Calculated properties

1. Co2SnGe2 (space group P-3m1): PBEsol density of states N(E) averaged over approximately EF ± 0.2 eV 0.567 states/eV per atom, VRH shear modulus G 43.03 GPa, E_VRH 116.9 GPa, elastic stiffness constant C11 173.8 GPa, elastic stiffness constant C12 108.8 GPa, elastic stiffness constant C13 95.29 GPa
2. LiNbO3-type MgTiO3: PBEsol volume per atom 10.2 Å³ per atom; vs experimental value: MgTiO3 (R-3): volume = 10.26 Å³/atom (diffraction)
3. K3RbBeAs2 (space group R3m): r2SCAN total (electronic + ionic) dielectric constant 7.9
4. MgBe2ZnSe2S2 (space group P2): PET-OMat-S (machine-learned potential) VRH shear modulus G 33.92 GPa, E_VRH 86.94 GPa, highest Gamma-point phonon wavenumber of the calculated cell 522.8 cm^-1, energy relative to the composition-weighted average of MgBe2ZnSe4 and MgBe2ZnS4 in their P-42m forms 10.51 meV/atom, Poisson's ratio (Voigt–Reuss–Hill average) 0.281, polycrystalline longitudinal sound velocity 5.623 km/s
5. BaCa2La (space group P4/mmm): r2SCAN θD from the mean sound velocity 161.6 K
6. NaMgP (space group P4/nmm): r²SCANh calculated bandgap energy 2.80 eV
7. Ag3PS4 (space group I-42m): TM me* 0.22 m_0
8. Hg2Zn3SeTe4 (space group R3m): r2SCAN ρ_calc 6.546 g/cm³, nearest-neighbor distance averaged over all atoms 2.653 Å, a 4.394 Å, unit-cell edge length c 54.01 Å, mean distance d_avg of the 4 nearest atoms from the Hg site 2.740 Å
9. AgO2F6 (space group P-1), at 1 GPa: BEEF-vdW magnetization M 0.11 μB per atom
10. In2Ga3N2As3 (space group Imm2): optPBE-vdW volume per atom 20.6 Å³ per atom
11. MgScNO (space group P4/mmm), +2.4% [001] uniaxial strain: PBEsol strain-induced change in total energy 5.006 meV/atom, uniaxial stress σ (positive in tension) 6.385 GPa
12. Mg2ZnO3 (space group I4/mmm): HSE06+BSE n_BSE(589 nm) 1.906
13. Mg5S3SeTe (space group Imm2): PET-MAD-S 1.6 (machine-learned potential) volume per atom 25.4 Å³ per atom
14. K2MgCdAs2 (space group P-4m2): r2SCAN a 4.543 Å, unit-cell edge length c 7.875 Å, ρ_calc 3.726 g/cm³, nearest-neighbor distance averaged over all atoms 2.986 Å
15. Nb4InGaC2 (space group P-6m2): MACE-MPA-0 (machine-learned potential) formation energy per atom -0.51 eV atom⁻¹
16. Ba2CaTaS6 (space group C2/m): PBEsol formation energy per atom -1.59 eV atom⁻¹
17. K2BrCl (space group Cmmm): PBEsol total (electronic + ionic) dielectric constant 3.4
18. Ag2FeSiS4 (space group Fmm2): Hartree-Fock magnetization M 0.00 μB per atom
19. MgIn2Te4 (space group I4/m): r2SCAN formation energy per atom -0.55 eV atom⁻¹
20. V4GaGe (space group P4/mmm): HSE06 formation energy per atom -0.35 eV atom⁻¹
21. Ta3Ir5 (space group Amm2), at 6 GPa: OFR2 volume per atom 15.0 Å³ per atom
22. In2Ga4AlN7 (space group Imm2): PET-OMAD-S+D3(BJ) (machine-learned potential) θD from the mean sound velocity 518.6 K
23. CuAl2-type Ta2Ni: PBEsol (remark: without LO-TO splitting) highest Γ-point phonon frequency 346 cm^-1
24. MgHgTeSe (space group Cm): SevenNet-0 (machine-learned potential) VRH shear modulus G 12.39 GPa, E_VRH 33.58 GPa, highest Gamma-point phonon wavenumber of the calculated cell 255.3 cm^-1, energy relative to the composition-weighted average of MgHgSe2 and MgHgTe2 in their Cm forms -7.888 meV/atom, Poisson's ratio (Voigt–Reuss–Hill average) 0.355, polycrystalline longitudinal sound velocity 3.136 km/s